DFT results

Task: estimate the SevenNet-l3i5 (machine-learned potential) result for CaAg₂Ge₂ (Fmmm).
Answer: cell volume per atom 21.0 A^3/atom
As measured, CaAg2Ge2 (I4/mmm) has a volume of 20.49 Å³/atom (diffraction).

Q: What does DFT-PBEsol give for In5N3As2 (R3m)?
A: The electronic density of states near the Fermi level (within about 0.2 eV) is 0.161 states/eV per atom.

Q: What does PET-MAD-S 1.6 (machine-learned potential) give for Rb₂CaCdAs₂ (P-4m2)?
A: The isotropic shear modulus μ (Hill approximation) is 15.63 GPa, the Young's modulus (Voigt–Reuss–Hill average) is 38.96 GPa, the elastic stiffness coefficient c11 is 55.31 GPa, the elastic stiffness coefficient c12 is 11.86 GPa, the elastic stiffness coefficient c13 is 14.79 GPa and the elastic stiffness coefficient c33 is 38.75 GPa.

Q: What does DFT (r2SCAN) give for SnMgSe₂ (P6₃mc) (remark: doubtful: it includes the strain energy of another functional's geometry)?
A: The formation energy from the elements is -0.84 eV/atom.